HSE06@PBE predicts that InAl3B4N8 [Pmm2] has a theoretical band gap E_g of 1.75 eV. PBE gives cubic BaTiO3 [Pm-3m] (remark: doubtful) a directionally averaged hole effective mass (harmonic mean) of 1.158 m_e. LDA predicts that cubic ScN (remark: without LO-TO splitting) has a highest phonon wavenumber at q = 0 (without LO–TO splitting) of 315 cm^-1. When ScN (Fm-3m) is measured, the highest zone-centre phonon is 340.7 cm⁻¹ (film, spectroscopic ellipsometry). SevenNet-0 (machine-learned potential) predicts that NiCuAl2 [P3m1] (remark: without LO-TO splitting) has a highest phonon wavenumber at q = 0 (without LO–TO splitting) of 385 cm^-1. r2SCAN predicts that Y3Sc2BN6 [Cm] has an E_f of -1.57 eV/atom. GLLB-SC gives spinel CdAl2O4 [Fd-3m] (-1.6% [001] uniaxial strain) (remark: doubtful) a directionally averaged hole effective mass (harmonic mean) of 0.892 m_e. PBE predicts that Li2SrGeS4 [I-42m] (biaxially strained by +1.6% in the (001) plane, cell otherwise fixed) has a CBM effective mass of 0.44 m_e. PW91 predicts that CaMnSe2 [I4_1/amd] has a magnetization M of 0.00 μB per atom. PBE predicts that SnFeGe [Ima2] (no spin) has a unit-cell parameter a of 5.243 Å, a lattice parameter b of 6.134 Å, a unit cell dimension c of 6.110 Å, a crystallographic density D_x of 8.355 g/cc and an avg. NN distance r_NN of 2.612 Å. PBE+D3(BJ) predicts that HfPtSe4 [P2/m] has a lowest optical phonon frequency at Γ (imaginary shown as negative) of -86.30 cm^-1. PBEsol predicts that KNaS [Pnma] has a lowest optical phonon frequency at Γ (imaginary shown as negative) of 79.21 cm^-1, a mean electronic dielectric constant ε_∞ of 3.688 and an isotropically averaged refractive index n(λ → ∞) of 1.920. rSCAN gives ZrHf2SiO8 [Pm] (remark: doubtful: it includes the strain energy of another functional's geometry) an E_f of -3.51 eV/atom. PBE+D3(BJ) predicts that In2Al3As5 [C2] (+2% biaxial strain in the (001) plane) has a theoretical band gap E_g of 0.55 eV. PET-OMat-S (machine-learned potential) gives Ni2SeO [P4/mmm] (at 2.5 gigapascals) a cell volume per atom of 13.5 A^3/atom. MACE-MPA-0 (machine-learned potential) gives ScInAlN3 [Imm2] a cell volume per atom of 11.0 A^3/atom. HSE06 predicts that SnGeSe2 [Pmn2_1] has a theoretical min. direct gap of 1.192 eV. PBE predicts that Al2AsP [P3m1] (+3% biaxial strain parallel to (10-10)) has a lowest optical phonon frequency at Γ (imaginary shown as negative) of 92.14 cm^-1 and a mean electronic dielectric constant ε_∞ of 9.043. HSE06@PBE gives MgCdZnO3 [Cm] a theoretical min. direct gap of 2.246 eV. MACE-MPA-0 (machine-learned potential) gives Sc2YN3 [Immm] a cell volume per atom of 12.7 A^3/atom. PBE predicts that A7 Sb (biaxially strained by +2% in the (0001) plane, cell otherwise fixed) (remark: without LO-TO splitting) has a highest phonon wavenumber at q = 0 (without LO–TO splitting) of 141 cm^-1. Experiment gives unstrained Sb (rhombohedral beta-antimony, R-3m) a highest zone-centre phonon of 150.1 cm⁻¹ (Raman microscopy). LDA gives SrAlGeH [P3m1] a bulk elastic modulus of 57 GPa. HSE06@PBE gives MgHfO3 [R3c] a theoretical min. direct gap of 7.051 eV. SevenNet-0 (machine-learned potential) predicts that Sr2CrPbO6 [Fm-3m] (remark: without LO-TO splitting) has a highest phonon wavenumber at q = 0 (without LO–TO splitting) of 604 cm^-1. PBE0@PBE gives GeSiN2O [P2_1] (+1% biaxial strain parallel to (100)) a theoretical min. direct gap of 5.782 eV. PBE gives In2TaNbO8 [I-4m2] a theoretical band gap E_g of 2.56 eV. r2SCAN gives Hf2TiVO8 [Cm] (-2.25% uniaxial strain along [001]) (remark: doubtful) a CBM effective mass of 4.02 m_e. MACE-MPA-0 (machine-learned potential) predicts that MnFePdNi5 [Immm] (+1.2% biaxial strain parallel to (010)) has a strain-induced change in total energy of 3.953 meV/atom and an average in-plane stress (tensile positive) of 4.336 GPa. EAM (force field) predicts that Ni2Cu3Al [Pm] has a lowest optical phonon frequency at Γ (imaginary shown as negative) of 42.07 cm^-1. r2SCAN+D3(BJ)-ATM gives CuScPCl [R3m] (on the lattice of CuScAsCl) (remark: doubtful) an electronic density of states near the Fermi level (within about 0.2 eV) of 0.573 states/eV per atom. r2SCAN predicts that HfGe4SiN8 [R3m] (+0.8% biaxial strain in the (10-10) plane) has a unit cell dimension c of 14.43 Å, a crystallographic density D_x of 6.973 g/cc, an avg. NN distance r_NN of 1.935 Å, a min. N–1NN distance of 1.888 Å, a longest N–X distance (X = first-shell neighbor) of 2.055 Å and an ε_⊥ (normal to the (10-10) plane) of -0.548 %. PBE gives ZnSiN2 [P3m1] (remark: without LO-TO splitting) a highest phonon wavenumber at q = 0 (without LO–TO splitting) of 989 cm^-1. LDA gives TiMo2ReTe8 [P-6m2] (at 2 gigapascals) an electronic density of states near the Fermi level (within about 0.4 eV) of 0.448 states/eV per atom.